Computed values

MoWPt4Si6 (space group Pm); optB88-vdW; computed band gap 0.00 eV
HgF2 (space group P42/mnm); DFT-PBEsol; electron effective mass 0.39 m_e
hcp Cu (space group P63/mmc), +1.5% biaxial strain in the (0001) plane; GFN1-xTB (tight binding) (remark: without LO-TO splitting); highest zone-center phonon 152 cm-1
α-U; DFT-r2SCAN; lattice constant a 2.762 Å; lattice constant b 5.865 Å; lattice constant c 4.837 Å; density 20.18 g/cm³; mean distance to the nearest neighbour 2.665 Å [expt.: a = 2.854, b = 5.869, c = 4.955 Å (300 K, on the paper's own axes), density = 19 g/cm³ (approximate)]
Zn3Ga2Se6 (space group R3), (10-10) biaxial strain, ε = +2%; HSEsol; computed smallest direct gap 2.020 eV
C14H16N2S6 (space group P-1), at a pressure of 4 GPa; DD-r²SCANH; computed smallest direct gap 2.032 eV
YLuH2O2S2 (space group Pm), (001) biaxial strain, ε = -1.2%; DFT-PBEsol; hole mass (harmonic mean over directions) 0.899 m_e; median energy of the optical transitions 6.496 eV; energy relative to the unstrained cell 2.080 meV/atom; mean in-plane stress, positive in tension -1.709 GPa
TlGeTe3 (space group P21/m), at a pressure of 2 GPa; DFT-PBEsol (remark: doubtful: the cells may differ in a second way, such as a distortion that only some of them made, so their differences needn't come from the stated change); density of states within about 0.2 eV of the Fermi level 0.370 states/eV per atom
ScRh4In3 (space group R-3m); vdW-DF-cx; density of states within about 0.2 eV of the Fermi level 0.540 states/eV per atom
TiCo2Al5 (space group P2/m); HSE12s; density of states within about 0.2 eV of the Fermi level 0.363 states/eV per atom
TiNbAu8 (space group P4/m); DFT-PBEsol; lattice constant a 6.409 Å; lattice constant c 4.075 Å; density 17.03 g/cm³; mean distance to the nearest neighbour 2.821 Å
IrSeBr (space group Pmmn); HSE06+D3(BJ); computed band gap 0.62 eV
AgGaP2Se6 (space group P-31c); evGW@r²SCAN; computed smallest direct gap 1.843 eV [expt.: AgGaP2Se6 (α, orthorhombic, Pbca): band gap = 2.6 eV]
Mo3Pt5 (space group P4/mmm); DFT-HSE06; density of states within about 0.2 eV of the Fermi level 0.484 states/eV per atom
Nb2Co3Cu (space group R-3m), (10-10) biaxial strain, ε = -1%; DFT-PBEsol; volume 12.3 Å³/atom
ZrTi2Mo (space group P4/mmm); WC; density of states within about 0.2 eV of the Fermi level 1.603 states/eV per atom; mean Fermi velocity 2.943 10⁵ m/s
Na2CdSnCl6 (space group R3); PET-OMat-S (machine-learned potential); formation energy -1.52 eV/atom
ZrNbMn4 (space group F-43m), up-up-down-down antiferromagnetic order; GAM (remark: doubtful); volume 16.0 Å³/atom
CuCo5 (space group Cmmm), (100) biaxial strain, ε = +2.25%; MEAM (force field); energy relative to the unstrained cell 8.852 meV/atom; mean in-plane stress, positive in tension 4.476 GPa
Mg4HgTe5 (space group R-3m); DFT-PBEsol; density of states within about 0.2 eV of the Fermi level 0.241 states/eV per atom
Ag2Cr2O7 (space group C2/m); DFT-PBEsol; formation energy -1.34 eV/atom [expt.: Ag2Cr2O7 (P-1): formation enthalpy = -1218 kJ/mol (298 K)]
double perovskite La2NiPtO6, AFM, alternating (001) planes; DFT-r2SCAN; lattice constant a 5.560 Å; lattice constant b 5.672 Å; lattice constant c 9.646 Å; density 8.369 g/cm³; mean distance to the nearest neighbour 2.110 Å [expt.: La2NiPtO6 (P21/c): a = 5.574, b = 5.63 Å (X-ray powder Rietveld, on the paper's own axes)]
face-centered cubic Ar, under biaxial strain of +1.6% in the (111) plane, other dimensions fixed; PET-OMat-S+D3(BJ) (machine-learned potential); energy relative to the unstrained cell 0.400 meV/atom; mean in-plane stress, positive in tension 0.105 GPa
Ag2PbSSe2 (space group Cmc21); DFT-r2SCAN; formation energy -0.17 eV/atom
Ni2Gd (space group Fd-3m); DFT-PBEsol; volume 14.8 Å³/atom
HfSSe (space group P63mc), uniaxial strain ε = -0.75% along [1-100]; QSGW; computed band gap 1.72 eV
Mn5In (space group Cmmm), -2% uniaxial strain along [010]; DFT-PBEsol; volume 12.2 Å³/atom
RbPH (space group P1); DFT-PBEsol (remark: without LO-TO splitting); highest zone-center phonon 2091 cm-1
PbCd2Te3 (space group P3m1); PBEsol0; computed smallest direct gap 2.293 eV
C5H5NO3S (space group P21/c), at 1.5 GPa; HSE06+D3; volume 9.1 Å³/atom [expt.: C5H5NO3S (P21/c) at ambient pressure: volume = 10.26 Å³/atom (298 K, diffraction)]
Au4Ag4Pb (space group I4/mmm); DFT-PBEsol; volume 17.9 Å³/atom
LaPtGa2 (space group Cmmm), (010) biaxial strain, ε = -3%; DFT-r2SCAN; lattice constant a 4.171 Å; lattice constant b 18.69 Å; lattice constant c 4.188 Å; density 9.630 g/cm³; mean distance to the nearest neighbour 2.684 Å; shortest distance from Pt to its first shell of neighbours 2.511 Å